{"compound": "CdHg2Se3(11-20) surface", "space_group": "P3m1", "system": "8.7 Å slab", "method": "PBEsol", "surface energy [J/m²]": 0.23}
{"compound": "Ga3Al2As4Sb", "space_group": "R3m", "system": "(11-20) surface, 8.2 Å film", "method": "vdW-DF-cx", "electron affinity [eV]": 3.98}
{"compound": "BiSb3SeTe5", "space_group": "Cm", "system": "neutral Se-on-Te antisite defect (site 4 of 5), 30-atom cell, μ_i = μ_i(pure element)", "method": "PBE+D3(BJ)", "defect formation energy [eV]": -0.12}
{"compound": "CeFeCoP2(100) surface", "space_group": "I-4m2", "system": "7.5 Å slab", "method": "PBEsol", "remark": "doubtful", "density of states within about 0.2 eV of the Fermi level [states/eV per atom]": 1.316}
{"compound": "SnSi2GeO8", "space_group": "P2", "method": "PBEsol", "mean distance from Ge to its 6 nearest neighbours [Å]": 1.900, "mean distance from Si to its 6 nearest neighbours [Å]": 1.823}
{"compound": "LiC(010) surface", "space_group": "Immm", "system": "21.7 Å slab", "method": "PBEsol+D3", "remark": "doubtful: it includes the strain energy of another functional's geometry", "surface energy [J/m²]": 1.17}
{"compound": "europous oxide", "space_group": "Fm-3m", "method": "r2SCAN", "net moment [μB per atom]": 3.48, "measured": "saturation moment per atom 3.4 μB (NaCl type, 0 K)"}
{"compound": "indium monoarsenide", "system": "thin (110)-oriented layer, t ≈ 13 Å, outermost As atoms replaced with P", "method": "PBE", "ionization potential [eV]": 4.98}
{"compound": "Mo2ReS5Se", "space_group": "Cm", "system": "sheet, 1 layer", "method": "LDA", "energy of formation [eV per atom]": -0.81}
{"compound": "Na2PtAs2", "space_group": "Cmcm", "method": "PET-OMat-S (machine-learned potential)", "energy of formation [eV per atom]": -0.42}
{"compound": "InGaS2", "system": "neutral S vacancy (next to 3 In) in a sheet, 36-atom cell", "method": "PBEsol", "remark": "doubtful", "electron affinity [eV]": 4.62}
{"compound": "TeSe5", "space_group": "C2", "method": "r²SCAN+D3(BJ)", "remark": "doubtful: it includes the strain energy of another functional's geometry", "energy of formation [eV per atom]": 0.01}
{"compound": "Cd2PI(11-20) surface", "space_group": "P3m1", "system": "8.7 Å slab", "method": "PBEsol", "theoretical smallest direct gap [eV]": 1.357}
{"compound": "η2-AlCu(100) surface", "space_group": "C2/m", "system": "15.9 Å slab", "method": "PBE", "density of states within about 0.2 eV of the Fermi level [states/eV per atom]": 0.294}
{"compound": "Sb2STe2", "space_group": "R3m", "system": "neutral Sb vacancy (3-fold site), 35-atom cell, μ_i = μ_i(pure element)", "method": "r²SCAN+D3(BJ)", "remark": "doubtful: it includes the strain energy of another functional's geometry", "defect formation energy [eV]": 1.27}
{"compound": "YNi2Si2", "space_group": "I4/mmm", "method": "PBEsol", "lattice constant a [Å]": 3.925, "lattice constant c [Å]": 9.449, "measured": "a = 3.963, c = 9.544 Å (powder X-ray diffraction)"}